Compound; Space group; Case; Method; Remark; Result; measured
MgMnSi; P4/nmm; -; PBEsol+DMFT; -; "max. long-lived d moment (PM state) 2.040 μB; largest instantaneous d-shell magnetic moment 2.661 μB"; -
YNi4Al; Cmmm; -; GAM; -; density of states within about 0.2 eV of the Fermi energy 0.581 states/eV per atom; -
La4Ni3PtBi4; P-43m; -; mTASK; -; calculated energy band gap 0.37 eV; -
NaNbS3; R-3; -; AM05; -; E_form -0.91 eV atom⁻¹; -
wurtzite gallium phosphide; P63mc; -; r2SCAN; -; low-frequency dielectric constant 11.1; GaP (zincblende, F-43m): static permittivity 11.1 (298 K)
MgHfAg4; Cmmm; at 1.5 GPa; PBEsol; -; density of states within about 0.2 eV of the Fermi energy 0.400 states/eV per atom; -
BaSrTe2O6; R-3; -; HSE06; -; "elastic tensor component C13 28.83 GPa; elastic tensor component C33 51.32 GPa; elastic tensor component C44 15.61 GPa; Poisson's ratio (Hill) 0.302; isotropic aggregate VP 3.904 km/s; polycrystalline transverse sound velocity 2.078 km/s"; -
Hf3TiIn; Imm2; +3% uniaxial strain along [100]; MACE-MPA-0 (machine-learned potential); -; lowest optical phonon frequency at Γ (imaginary shown as negative) 54.78 1/cm; -
Nb2MoZn; P4/mmm; -; HSE06; without LO-TO splitting; highest optical phonon frequency at Γ 259 1/cm; -
SnSiC; Cm; -; PBEsol; without LO-TO splitting; highest optical phonon frequency at Γ 995 1/cm; -
AgAuIn2Se4; I-4; -; r2SCAN+D3(BJ); -; calculated energy band gap 0.00 eV; -
MgPtIn; F-43m; -; HSE06; -; "density of states within about 0.2 eV of the Fermi energy 0.378 states/eV per atom; ⟨vF⟩ 10.79 10⁵ m/s; polycrystalline shear modulus in the Voigt-Reuss-Hill approximation 22.14 GPa; modulus of elasticity (Hill average) 61.35 GPa; elastic tensor component C11 122.6 GPa; elastic tensor component C12 72.83 GPa"; -
KNa2CdH5; Immm; on the lattice of KNa2MgH5; PBE0-1/3; -; calculated energy band gap 3.15 eV; -
InS (indium monosulfide); Pnnm; -; r2SCAN+D3(BJ); -; cell volume per atom 23.8 Å³/atom; volume 23.29 Å³/atom (diffraction)
Al7NP6; I-4m2; -; HSE06; -; "D_calc 2.473 g/cc; average nearest-neighbor distance 2.282 Å; lattice parameter a 3.774 Å; lattice constant c 36.66 Å; mean bond length between the Al site and its 4 nearest neighbours 2.304 Å"; -
Ru2CuAl3; Pm; lattice parameters set to Ag2CuAl3 values; PBEsol; -; "density of states within about 0.2 eV of the Fermi energy 0.809 states/eV per atom; directionally averaged bare plasma frequency 2.832 eV; (ρλ)_avg over directions 15.34 10⁻¹⁶ Ω m²"; -
Lu3O4Br; P4/mmm; -; PBEsol; -; cell volume per atom 15.9 Å³/atom; -
Pb3MgSe2Te2; R3m; -; rev-vdW-DF2; -; direction-averaged hole mass mh (harmonic mean) 0.137 m_0; -
InAl2N3; P-3m1; -; GLLB-SC; -; calculated energy band gap 4.15 eV; -
BaRaPb2F8; P4/mmm; -; SCAN; -; direction-averaged hole mass mh (harmonic mean) 2.933 m_0; -
Ti4Ru3Al; Pmmm; -; MS0; -; density of states within about 0.2 eV of the Fermi energy 0.434 states/eV per atom; -
WC-type hafnium monosulfide; -; (11-20) plane strained biaxially by +2.4%; PET-MAD-S 1.6 (machine-learned potential); -; "strain energy 18.31 meV/atom; mean in-plane stress σ∥ (positive = tensile) 6.949 GPa"; -
LiZn2ScO4; I-42m; -; MACE-MPA-0 (machine-learned potential); -; cell volume per atom 12.4 Å³/atom; -
HfHgTe2; P3m1; -; r2SCAN; -; cell volume per atom 35.3 Å³/atom; -